## Bi4O4Se3 (Amm2, #38)
HSEsol results
atomic volume: 19 Å^3/atom

## Li2Cd3Cl8 (C2/m, #12)
r²SCAN+rVV10 results
atomic volume: 23 Å^3/atom

## BaMg3Pt2 (C2/m, #12)
DFT-r2SCAN results
atomic volume: 23 Å^3/atom

## L12 ScPt3 (Pm-3m)
r²SCAN+rVV10 results
atomic volume: 16 Å^3/atom
experiment: volume 15.50 Å³/atom (diffraction)

## NiSnP (P21/c, #14)
DFT-r2SCAN results
atomic volume: 17 Å^3/atom

## 1T-NiTe2 (P-3m1)
r²SCAN+rVV10 results
atomic volume: 23 Å^3/atom
experiment: volume 22.94 Å³/atom (diffraction)

## In31GaN32 (Pm-3m, #221)
r²SCANh results
atomic volume: 12 Å^3/atom

## rock-salt PaAs
r²SCAN+rVV10 results
atomic volume: 24 Å^3/atom